DFT-PBEsol gives HfTiWN₃ (P3m1) a density of states within about 0.2 eV of the Fermi energy of 0.433 states/eV per atom.

rev-vdW-DF2 predicts that Ge₂InSbTe₅ (P3m1) (+1.6% [11̄00] uniaxial strain) has a density of states within about 0.2 eV of the Fermi energy of 0.325 states/eV per atom, an energy difference ΔE with respect to the unstrained lattice of 1.065 meV/atom and a tension-positive uniaxial stress of 0.690 GPa.

DFT (LDA) predicts that Pd₅PbSn (R3m) has a density of states within about 0.2 eV of the Fermi energy of 0.565 states/eV per atom.

DFT-PBE gives TiP-type ZrAs (P6₃/mmc) (initially P63/mmc) a density of states within about 0.2 eV of the Fermi energy of 0.326 states/eV per atom.

SCAN predicts that L12 NbRh₃ has a density of states within about 0.2 eV of the Fermi energy of 0.502 states/eV per atom and a mean Fermi velocity ⟨vF⟩ of 5.542 10⁵ m/s.

DFT-PBE predicts that Fe2Co4ZnSi (R-3m) (remark: doubtful) has a density of states within about 0.2 eV of the Fermi energy of 0.250 states/eV per atom and a spin polarisation of the electronic states near the Fermi level of 72.78 %.

DFT-r2SCAN predicts that ZrNbCN (P4/mmm) ((001) biaxial strain, ε = +3.6%) has a density of states within about 0.2 eV of the Fermi energy of 0.365 states/eV per atom and a mean Fermi velocity ⟨vF⟩ of 7.929 10⁵ m/s.

DFT-PBEsol gives La2MnVO6 (Fm-3m) (remark: not the ground state; doubtful) a density of states within about 0.2 eV of the Fermi energy of 0.530 states/eV per atom, a spin polarisation of the electronic states near the Fermi level of -18.50 % and a highest spin magnetic moment among all atomic sites of 3.259 μB.

DFT-PBE predicts that HfNbGe₂Si₂ (C2) (-1% [010] uniaxial strain) has a density of states within about 0.2 eV of the Fermi energy of 0.280 states/eV per atom, an energy difference ΔE with respect to the unstrained lattice of 1.370 meV/atom and a tension-positive uniaxial stress of -2.582 GPa.

DFT-PBE gives Ca2Hg3Ge (R-3m) (+3% uniaxial strain along [11-20]) a density of states within about 0.2 eV of the Fermi energy of 0.498 states/eV per atom, an energy difference ΔE with respect to the unstrained lattice of 2.600 meV/atom and a tension-positive uniaxial stress of 1.033 GPa.

DFT (LDA) predicts that Ge2Ga2Te5 (P-3m1) (+2.4% biaxial strain in the (0001) plane) (remark: doubtful) has a density of states within about 0.2 eV of the Fermi energy of 0.413 states/eV per atom.

MS2 gives Ir₂Si (P6₃/mmc) (at p = 10 GPa) a density of states within about 0.2 eV of the Fermi energy of 0.447 states/eV per atom.

DFT-PBEsol gives a nanosheet of TiReS₄ (ε_biax = +1.5% in plane) a density of states within about 0.2 eV of the Fermi energy of 0.291 states/eV per atom, an energy difference ΔE with respect to the unstrained lattice of 5.435 meV/atom and an average in-plane stress σ2D (+ tensile, − compressive) of 2.096 N/m.

PBE+D3 gives BaN₂ (C2/c) a density of states within about 0.2 eV of the Fermi energy of 0.484 states/eV per atom.

DFT-PBE gives Ir a density of states within about 0.2 eV of the Fermi energy of 0.973 states/eV per atom, a mean Fermi velocity ⟨vF⟩ of 7.545 10⁵ m/s, a GH of 222.2 GPa, a modulus of elasticity (Hill average) of 549.8 GPa, a C11 of 586.0 GPa and a C12 of 229.7 GPa. When Ir (Fm-3m) is measured, the shear modulus is 214 GPa, the Young's modulus is 528 GPa, the C11 is 599.47 GPa (single crystal, 298 K) and the C12 is 242 GPa (single crystal, 300 K).

DFT-PBEsol gives HfZrVN3 (P3m1) (remark: doubtful) a density of states within about 0.2 eV of the Fermi energy of 0.499 states/eV per atom.

DFT-PBEsol predicts that Pt₂BeAg (Fm3̄m) (remark: doubtful) has a density of states within about 0.2 eV of the Fermi energy of 0.181 states/eV per atom.

DFT-r2SCAN predicts that SbIn2Bi3 (P-6m2) (+3% biaxial strain in the (10-10) plane) (remark: doubtful: the k-mesh, or the interpolation on it, may be too coarse) has a density of states within about 0.2 eV of the Fermi energy of 0.569 states/eV per atom.

DFT-PBE gives rock salt ScS a density of states within about 0.2 eV of the Fermi energy of 0.544 states/eV per atom and a mean Fermi velocity ⟨vF⟩ of 7.106 10⁵ m/s.

TPSS gives Ti₂Sn (P6₃/mmc) ((0001) biaxial strain, ε = -0.5%) (remark: doubtful) a density of states within about 0.2 eV of the Fermi energy of 0.565 states/eV per atom.

PW91 predicts that Ta₄NbC₅ (I4/mmm) (strained +3.6% in shear between [001] and [110]) has a density of states within about 0.2 eV of the Fermi energy of 0.324 states/eV per atom.

vdW-DF-cx predicts that RhAsF (P3m1) (at 2 GPa) has a density of states within about 0.2 eV of the Fermi energy of 0.843 states/eV per atom and a mean Fermi velocity ⟨vF⟩ of 2.421 10⁵ m/s.

LAK predicts that LaBiTi₂O₆ (P4/mmm) (at p = 12 GPa) has a density of states within about 0.2 eV of the Fermi energy of 0.596 states/eV per atom.

DFT (LDA) gives Cd₃SnS₂Te₂ (P4/mmm) a density of states within about 0.2 eV of the Fermi energy of 0.218 states/eV per atom.